First-principles data

Ga2La2O8PbSr (P21), (101) face by r²SCAN -> surface energy 0.90 J/m2
AgN4NaPa2 (P-3m1) by HSE -> theoretical band gap 3.08 eV
AuPt2 (P63/mmc) by r²SCAN -> formation energy 0.04 eV/atom
PbGe5O12 (P-31m), bands: hse06, direction: fastest, kelvin: 300, field: 300, length: 50 by ensemble Monte Carlo (on r²SCAN's valleys corrected by HSE06) -> maximum drift velocity of electrons 2.50 10⁷ cm/s, field at which electrons reach 90% of their maximum velocity 200 kV/cm, drift velocity of electrons at 300 kV/cm 2.48 10⁷ cm/s, mean energy of electrons at 300 kV/cm 0.245 eV, mean velocity of electrons over their first 50 nm at 300 kV/cm 2.49 10⁷ cm/s, electron mobility along the field by Monte Carlo 480 cm²/(V s)
C2HfNb (R-3m) by r²SCAN -> formation energy -0.88 eV/atom
Mn5FeGa2 (P-4m2) by r²SCAN -> density 7.46 g/cm³, energy above competing phases 21 meV/atom, cohesive energy 3.45 eV/atom, states at Fermi level 0.45 per eV per atom
ordered CuIn1.5Al0.5 (R3m) by r²SCAN -> formation energy -0.07 eV/atom
Gd2PbS4 (I-42d), wavelength: 193 by HSE06 with independent particles, at long wavelengths -> long-wave refractive index by independent particles on HSE06's bands 2.83, long-wave birefringence by independent particles on HSE06's bands 0.055
SSn (P213), (201) face by r²SCAN+rVV10 -> surface energy 0.46 J/m2
BiCu4O12TlW2 (P212121) by r²SCAN+U -> volume 13.8 Å³/atom
AgHg2Pd5 (I4/mmm), (112) face by r²SCAN -> work function 4.74 eV
NTi2 (Fd-3m) by r²SCAN -> volume 12.3 Å³/atom; vs observed: NTi2 (I41/amd): volume = 12.58 Å³/atom (diffraction)